Fe3PdB2 (space group Fmm2); DFT (PBEsol); mean atomic volume 9.5 Å^3/atom
Y4HfRu (space group P4/mmm); DFT (r2SCAN); mean atomic volume 27.3 Å^3/atom
ordered Hf0.75Zr1.25S (space group Cm); PET-OMat-S (machine-learned potential); mean atomic volume 20.0 Å^3/atom
Ca4Zn3HgAs4 (space group P1); r2SCAN+D3(BJ)-ATM; mean atomic volume 23.1 Å^3/atom
LiCd2GaO4 (space group I-42m); hybrid DFT (HSE06); mean atomic volume 13.6 Å^3/atom
antiperovskite Mn3HgN; DFT (PBEsol) (remark: not the ground state); mean atomic volume 11.8 Å^3/atom
YNbO4 (space group P2/c); DFT (PBEsol); mean atomic volume 12.0 Å^3/atom; vs lab value: YNbO4 (C2/c): volume = 12.22 Å³/atom (diffraction)
Mo4Al3 (space group P6/mmm); r2SCAN+SOC; mean atomic volume 14.9 Å^3/atom
ordered Zr0.5Ti0.5 (space group P-6m2), 1:1 superlattice; EAM (force field); mean atomic volume 20.4 Å^3/atom
Ca2SrZr2O7 (space group I4/mmm); DFT (r2SCAN); mean atomic volume 14.3 Å^3/atom
NbP (space group R3m); AM05; mean atomic volume 15.6 Å^3/atom
Sn2Ge5C (space group Cmm2); DFT (r2SCAN); mean atomic volume 22.4 Å^3/atom
Mn4Pd3Cu (space group P4/mmm); DFT (r2SCAN) (remark: not the ground state); mean atomic volume 14.6 Å^3/atom
MgIrRhAl (space group F-43m); hybrid DFT (HSE06); mean atomic volume 13.7 Å^3/atom
Cd2Be2SSe3 (space group P3m1); SevenNet-0 (machine-learned potential); mean atomic volume 22.4 Å^3/atom
NbAl (space group Pnma); HSE12s; mean atomic volume 16.6 Å^3/atom
LiNbSeO6 (space group R3); DFT (PBEsol); mean atomic volume 10.4 Å^3/atom
Ga2SSe2 (space group Imm2); PET-OMat-S (machine-learned potential); mean atomic volume 25.4 Å^3/atom
Gd3YO (space group Pm-3m), P = 0.5 GPa; hybrid DFT (HSE06); mean atomic volume 25.9 Å^3/atom
InGa2P2As (space group I-4m2), P = 1.5 GPa; vdW-DF3-opt2; mean atomic volume 22.6 Å^3/atom
CdSn2I6 (space group C2/m), under uniaxial strain of +0.5% in the [100] direction; rVV10; mean atomic volume 40.0 Å^3/atom
ZrTiHfS6 (space group Cm); HSE06+D3(BJ); mean atomic volume 20.2 Å^3/atom
ordered Mg0.5Zn0.5O (space group P4/mmm), P = 5 GPa; rigid-ion Morse (force field); mean atomic volume 9.0 Å^3/atom
Cd3Nd (space group Fm-3m); HSE12 (remark: not the ground state); mean atomic volume 25.5 Å^3/atom